DFT results

According to WC, AgCuO<sub>2</sub> [Pmmm, orthorhombic] has a density of electronic states g(E) within roughly 0.2 eV on either side of the Fermi level of 0.494 states/eV per atom and an average Fermi velocity of 3.286 10⁵ m/s.

According to r2SCAN+D3(BJ), InGaSTe [P-3m1, trigonal] (biaxially strained by -0.5% in the (0001) plane) has a softest optical mode frequency at q = 0 (negative if unstable) of 19.47 cm^-1.

According to rVV10, TiIr<sub>2</sub>Al [Fm-3m, cubic] has a density of electronic states g(E) within roughly 0.2 eV on either side of the Fermi level of 1.288 states/eV per atom and an average Fermi velocity of 1.976 10⁵ m/s.

According to vdW-DF-cx, YSc<sub>2</sub>InN<sub>4</sub> [Pmmm, orthorhombic] (remark: doubtful) has a hole effective mass (harmonic mean over directions) of 0.590 m_e.

At the DFT (LDA) level, MgZn2WP4 [I-42m] shows a ΔH<sub>f</sub> of -0.04 eV atom⁻¹.

According to DFT (LDA), ZrSnTi<sub>2</sub>Te<sub>8</sub> [C2/m, monoclinic] has a calculated E<sub>g</sub> of 0.00 eV.

At the DFT-HSE06 level, chalcopyrite silver aluminium selenide shows a calculated E<sub>g</sub> of 2.32 eV. Experiment gives it a band gap of 2.7 eV (powder, diffuse reflectance).

According to PET-MAD-S 1.6 (machine-learned potential), Hf3Ge [Pm-3m] has an atomic volume of 19.6 Å³ per atom.

At the DFT (LDA) level, Sr4H5F3 [P-43m] shows a bulk modulus of 56 GPa.

At the DFT-r2SCAN level, Cd<sub>2</sub>Sn<sub>2</sub>S<sub>3</sub>Se [R3m, rhombohedral] (in the Pb<sub>2</sub>Sn<sub>2</sub>S<sub>3</sub>Se lattice) (remark: without LO-TO splitting) shows a highest Γ-point phonon frequency of 223 cm^-1.

According to DFT-r2SCAN, ScInAlN<sub>3</sub> [P3m1, trigonal] (at 4 gigapascals) has a (V − V<sub>0</sub>)/V<sub>0</sub> of -1.730 %.

According to SevenNet-l3i5 (machine-learned potential), Ta<sub>2</sub>Mn<sub>3</sub>Si [R-3m, rhombohedral] (remark: without LO-TO splitting) has a highest Γ-point phonon frequency of 438 cm^-1.

At the r2SCAN+rVV10 level, W<sub>2</sub>IrPt [Pmmm, orthorhombic] shows an atomic volume of 14.9 Å³ per atom.

According to DFT-HSE06, PtAl<sub>3</sub> [R-3m, rhombohedral] has a density of electronic states g(E) within roughly 0.2 eV on either side of the Fermi level of 0.198 states/eV per atom and an average Fermi velocity of 8.285 10⁵ m/s.

According to DFT-PBEsol, TiZnAg₂S₃Te [Cm, no. 8] (remark: doubtful) has an average ε<sub>∞</sub> of 10.77 and an orientationally averaged refractive index in the long-wavelength limit of 3.282.

According to PET-MAD-S 1.6 (machine-learned potential), ZnPbP<sub>2</sub> [I-42d, tetragonal] has a bulk modulus of 64 GPa.

At the DFT-PBEsol level, ordered In<sub>2.5</sub>Ga<sub>0.5</sub>S<sub>4</sub> [I-4, tetragonal] (+2% [110] uniaxial strain, lateral dimensions fixed) (remark: without LO-TO splitting) shows a highest Γ-point phonon frequency of 318 cm^-1.

According to rev-vdW-DF2, LiBaSb [P-6m2] has a ΔH<sub>f</sub> of -0.94 eV atom⁻¹.

According to DFT-HSE06, Ag<sub>2</sub>Ga<sub>2</sub>S<sub>3</sub>Te [C2, monoclinic] (biaxially strained by +1.5% in the (001) plane) has a lattice constant a of 12.36 Å, a lattice constant b of 5.923 Å, a cell length c of 5.963 Å, a theoretical density of 4.974 g cm⁻³, a ⟨d<sub>NN</sub>⟩ of 2.414 Å and a shortest Te–X distance (X in the first shell) of 2.595 Å.

At the PET-OMat-S (machine-learned potential) level, Hf<sub>3</sub>As<sub>4</sub> [I-43d, cubic] shows a longitudinal wave velocity of the polycrystalline aggregate of 4.271 km/s, a transverse sound velocity v<sub>t</sub> of the polycrystalline aggregate of 2.214 km/s and a θ<sub>D</sub> from elastic constants of 275.1 K.

At the HISS level, PbTiF6 [Fm-3m] (+3% uniaxial strain along [001], other dimensions held) shows a calculated minimum vertical band gap of 6.216 eV.

According to DFT-r2SCAN, NiPd [R-3m, rhombohedral] (in the NiCu lattice) has a ⟨d<sub>NN</sub>⟩ of 2.397 Å and an average distance from the Pd site to its 12 nearest neighbors of 2.542 Å.

At the DFT-r2SCAN level, tantalum diarsenide [C2/m, monoclinic] shows a lattice constant a of 9.370 Å, a lattice constant b of 3.419 Å, a cell length c of 7.804 Å, a theoretical density of 10.12 g cm⁻³, a ⟨d<sub>NN</sub>⟩ of 2.603 Å and a β (conventional cell) of 119.8 degrees. When it is measured, a = 9.343, b = 3.386, c = 7.762 Å (monoclinic C2/m, X-ray powder diffraction, on the paper's own axes) and the density is 10.34 g/cm³ (NbAs2 type, X-ray density, X-ray diffraction).

At the PET-OMat-S (machine-learned potential) level, ordered TiIn<sub>0.5</sub>Al<sub>0.5</sub> [P4/mmm, tetragonal] shows a softest optical mode frequency at q = 0 (negative if unstable) of 109.9 cm^-1.